Computed values

We ran r²SCAN on ordered Hf$_{1.5}$Zr$_{0.5}$N (space group Amm2, #38) (at 10 GPa) and found that its lattice constant a is 3.211 Å, its lattice constant b is 7.396 Å, its lattice constant c is 7.476 Å, its density is 12.25 g/cm³, its mean distance to the nearest neighbour is 2.192 Å and its shortest distance from Zr to its first shell of neighbours is 2.224 Å.

We ran DFT-LDA on Ba2 Ga1 Te5 Y1 (space group Cmc2$_1$, #36) (-3.6% uniaxial strain along [001], other dimensions held) and found that its mean distance to the nearest neighbour is 2.889 Å, its shortest distance from Ga to its first shell of neighbours is 2.569 Å and its longest distance from Ga to its first shell of neighbours is 2.695 Å.

When O3 Y2 (space group P$\bar{4}$2$_1$c, #114) is calculated with MACE-MPA-0 (machine-learned potential), the volume is 18.5 Å³/atom. Measurements on O3 Y2 (Ia-3) find a volume of 14.87 Å³/atom (diffraction).

We ran rigid-ion Morse (force field) on Ba2 O6 Sn1 Zr1 (space group P4/mmm, #123) (+2.4% biaxial strain in the (110) plane, other dimensions held) and found that its energy relative to the unstrained cell is 19.16 meV/atom and its mean in-plane stress, positive in tension is 8.274 GPa.

We ran r²SCAN on O4 Si1 Zr1 (space group F$\bar{4}$3m, #216) and found that its energy of formation is -3.20 eV/atom. Measurements on O4 Si1 Zr1 (zircon, I41/amd) find a formation enthalpy of -2033.4 kJ/mol (298 K).

We ran r²SCAN on Ti1 W1 (space group P2$_1$/m, #11) (+0.5% biaxial strain in the (001) plane) and found that its density of states within about 0.2 eV of the Fermi level is 1.086 states/eV per atom, its mean Fermi velocity is 3.476 10⁵ m/s, its energy relative to the unstrained cell is 0.558 meV/atom and its mean in-plane stress, positive in tension is 1.279 GPa.

When Hf2 Nb1 O8 Zr1 (space group P$\bar{4}$m2, #115) is calculated with SevenNet-l3i5 (machine-learned potential), the volume is 11.4 Å³/atom.

When O3 Ti1 V1 (space group R3c, #161) (+1% biaxial strain in the (10-10) plane) is calculated with PET-OMat-S+D3(BJ) (machine-learned potential), the energy relative to the unstrained cell is 1.555 meV/atom and the mean in-plane stress, positive in tension is 2.430 GPa.

We ran r²SCAN on Co1 Ni2 Pt1 Si4 (space group Pm, #6) (-1% biaxial strain in the (001) plane) and found that its density of states within about 0.2 eV of the Fermi level is 0.281 states/eV per atom, its energy relative to the unstrained cell is 2.848 meV/atom and its mean in-plane stress, positive in tension is -3.615 GPa.

When a 2D sheet of Bi1 Cl4 K1 is calculated with GGA-PBE, the ionization energy is 7.37 eV.

When Sr2CuWO6 (space group Fm-3m) is calculated with r²SCAN, the density of states within about 0.2 eV of the Fermi level is 0.200 states/eV per atom, the spin polarisation near the Fermi level is -100 % and the largest spin moment on one atom is 0.676 μB. In experiments on Sr2CuWO6 (I4/m), the ordered moment is 0.57 μB (for Cu, 3 K, high-flux neutron powder diffraction).

We ran PW91 on cubic perovskite LaScO$_3$ (space group Pm$\bar{3}$m, #221) and found that its volume is 13.4 Å³/atom. Measurements on LaScO3 (Pnma) find a volume of 13.31 Å³/atom (diffraction).

When C7 Si6 Sn1 (space group R3m, #160) (-1.5% uniaxial strain along [11-20]) is calculated with GGA-PBE, the computed band gap is 0.49 eV.

When Cd1 Pb1 S2 (space group Cm, #8) (at 0.5 GPa) is calculated with B3PW91, the computed band gap is 0.71 eV.

When Bi1 In1 O2 S1 (space group I4mm, #107) is calculated with GGA-PBE, the computed smallest direct gap is 0.863 eV.

We ran PBE0@PBE on ordered Sn$_{1.5}$Ge$_{1.5}$N$_4$ (space group R3, #146) and found that its computed smallest direct gap is 2.497 eV.

When Co2 Pd1 (space group P$\bar{3}$m1, #164) (+0.75% uniaxial strain along [0001]) is calculated with GGA-PBEsol, the density of states within about 0.2 eV of the Fermi level is 0.886 states/eV per atom, the mean Fermi velocity is 3.654 10⁵ m/s, the spin polarisation near the Fermi level is -61.67 % and the largest spin moment on one atom is 1.790 μB.

We ran DFT-LDA on InAlO3 (space group R3c) and found that its hole mass (harmonic mean over directions) is 2.628 m_e.

When B1 F4 In1 Te1 (space group F$\bar{4}$3m, #216) is calculated with GGA-PBE (remark: doubtful: it includes the strain energy of another functional's geometry), the energy of formation is -1.91 eV/atom.

When Fe2 Ir1 Os1 Ta4 (space group R$\bar{3}$m, #166) (-2.4% uniaxial strain along [0001]) is calculated with PET-OMat-S (machine-learned potential), the volume is 15.5 Å³/atom.

When a 2D sheet of Se2 W1 (on the lattice of WS2) is calculated with GGA-PBE, the computed smallest direct gap is 2.114 eV.

When CuSbTe2 (space group R3m) is calculated with GGA-PBE, the density of states within about 0.2 eV of the Fermi level is 0.367 states/eV per atom and the mean Fermi velocity is 3.623 10⁵ m/s.

When Al2PSb (space group P3m1) (-1% uniaxial strain along [11-20]) is calculated with GGA-PBEsol (remark: without LO-TO splitting), the top optical phonon is 413 cm-1.

We ran DFT-LDA on Al1 As2 Cu1 Pb1 (space group Pmmm, #47) (remark: doubtful) and found that its volume is 24.8 Å³/atom.